With DFT-PBEsol, we obtain for RuCuBC [Amm2, No. 38] a lattice parameter a of 2.733 Å, a b-axis length of 3.519 Å, a lattice constant c of 7.493 Å, a crystal density of 8.636 g/cm³, an average nearest-neighbor distance of 1.881 Å and a minimum interatomic distance of 1.618 Å.
Calculations on V<sub>Te</sub> (q = 0) in magnesium telluride (MgTe) [P6<sub>4</sub>22, No. 181] (24-atom cell) with PBE0@PBE yield a calculated largest gap near E<sub>F</sub> of 1.543 eV and a calculated E<sub>gap</sub> (HOMO-LUMO) of 1.543 eV. In experiments on undoped MgTe (F-43m), the band gap is 3.5 eV (quoted in the Experimental column of Table 1).
With DFT-PBEsol, we obtain for KAgGeO<sub>3</sub> [C2/c, No. 15] a hole effective mass (harmonic mean over directions) of 1.026 m₀ and a max. Γ phonon freq. (computed cell) of 757.7 cm⁻¹.
With DFT-PBE, we obtain for delafossite copper indium oxide (under -2% of biaxial strain in the (0001) plane) a calculated largest gap near E<sub>F</sub> of 0.259 eV and a calculated E<sub>gap</sub> (HOMO-LUMO) of 0.259 eV.
Calculations on the (100) facet of matlockite-type praseodymium oxide chloride (4.0 Å film) with DFT-PBE yield an electron affinity (EA) of 4.32 eV.
Calculations on TaW [Pm-3m, No. 221] with rev-vdW-DF2 yield a near-Fermi-level density of states (DOS, window half-width ≈ 0.4 eV) of 0.700 states/eV per atom, a G<sub>VRH</sub> of 82.80 GPa, a VRH-averaged elastic modulus E of 223.9 GPa, a Poisson's ratio (Voigt–Reuss–Hill average) of 0.352, a polycrystalline longitudinal sound velocity of 4.484 km s⁻¹ and a polycrystalline shear wave velocity of 2.142 km s⁻¹.
With DFT-PBE, we obtain for the (001) facet of beta-ruthenium tetraphosphide [P-1, No. 2] (11.7 Å film) an average nearest-neighbor distance of 2.228 Å, a slab thickness d between the centres of the outermost atoms of 10.79 Å and a minimum interatomic distance of 2.194 Å.
Calculations on Cl<sub>O</sub> in rutile (titanium(IV) oxide) (1 in 16) with LAK yield a calculated largest gap near E<sub>F</sub> of 2.442 eV and a calculated E<sub>gap</sub> (HOMO-LUMO) of 0.000 eV. In experiments on undoped TiO2 (rutile, P42/mnm), the band gap is 3.05 eV (approximate).
Calculations on the (100) facet of In<sub>2</sub>AlN<sub>3</sub> [Cmc2<sub>1</sub>, No. 36] (5.1 Å film) with DFT-PBEsol yield an ionization energy of 4.88 eV.
With DFT-PBE, we obtain for O substituting for C in ScTaC2 [R-3m] (1 in 14) a near-Fermi-level density of states (DOS, window half-width ≈ 0.4 eV) of 0.154 states/eV per atom.
With DFT-PBEsol, we obtain for V<sub>Si</sub> (q = 0) (site 3 of 5) in PbGeSi<sub>14</sub> [P-42m, No. 111] (32-atom cell, from the pure elements) an energy of formation of 2.66 eV.
Calculations on the (010) surface of GeSi2C2Sn [Cm] (6.9 Å film) with optB86b-vdW yield an ionization energy of 4.88 eV.
With PET-OMAD-S+D3(BJ) (machine-learned potential), we obtain for a sheet of P2Se3 [P21/c] (1 layer) an energy of cleavage of 0.57 J/m².
Calculations on Vac<sub>O</sub> (q = 0) (next to 1 Sn and 2 V) in VSnO<sub>4</sub> [Cmmm, No. 65] (24-atom cell, from the pure elements) with DFT (LDA) (remark: doubtful: it includes the strain energy of another functional's geometry) yield an energy of formation of 4.58 eV.
With DFT-PBE, we obtain for B31 manganese monophosphide a near-Fermi-level density of states (DOS, window half-width ≈ 0.2 eV) of 0.516 states/eV per atom, a spin polarization near E<sub>F</sub> of -49.23 % and a max. atomic spin moment m<sub>s</sub> of 1.478 μB. When MnP (Pnma) is measured, the ordered moment is 1.29 μB (for Mn).
Calculations on Ti2SiGe [Cmmm] with DFT-PBEsol yield a mean atomic volume of 14.8 A^3/atom.
With DFT-PBEsol, we obtain for the (001) facet of MoSi2-type Au<sub>2</sub>Al [I4/mmm, No. 139] (17.4 Å film) a calculated VBM–CBM gap of 0.00 eV. In experiments on bulk Au2Al (phase not stated), the band gap is 0 eV (metallic, no gap).
Calculations on Zr<sub>2</sub>PbSi [Pmn2<sub>1</sub>, No. 31] with MACE-MPA-0 (machine-learned potential) yield a ΔE<sub>f</sub> of -0.39 eV per atom.
With DFT-PBE, we obtain for the (110) facet of AlCu [P4/mmm, No. 123] (11.8 Å film) (remark: doubtful: it includes the strain energy of another functional's geometry) a surface energy per unit area of 1.04 J/m².
With DFT (LDA), we obtain for the (110) facet of elemental tantalum (Ta) [Im-3m, No. 229] (13.9 Å film) (remark: doubtful: it includes the strain energy of another functional's geometry) a surface energy per unit area of 2.65 J/m². Experiment gives Ta (Im-3m) a mean surface energy of 2.5 J/m² (solid at melting point).
Calculations on Si<sub>Ge</sub> in zinc metagermanate ilmenite (1 in 8) with DFT-PBEsol yield a lattice parameter a of 4.963 Å, a lattice constant c of 13.83 Å, a mean dopant–neighbour distance over the 6 closest atoms of 1.817 Å and a ΔV/V (per-atom volumes) of -1.057 %.
Calculations on As substituting for Se (site 2 of 3) in ZrPt2Se6 [P-3m1] (1 in 24) with MACE-MPA-0 (machine-learned potential) (remark: doubtful: it includes the strain energy of another functional's geometry) yield a substitution energy E<sub>sub</sub> of 0.50 eV.
With DFT-HSE06, we obtain for the (11-20) facet of Ga<sub>2</sub>AlAs<sub>3</sub> [P3m1, No. 156] (8.1 Å film) an electron affinity (EA) of 3.79 eV.
Calculations on a freestanding sheet of MoW<sub>3</sub>S<sub>8</sub> [R3m, No. 160] (2 layers) with r2SCAN+D3(BJ) (remark: doubtful) yield an ionization energy of 5.48 eV.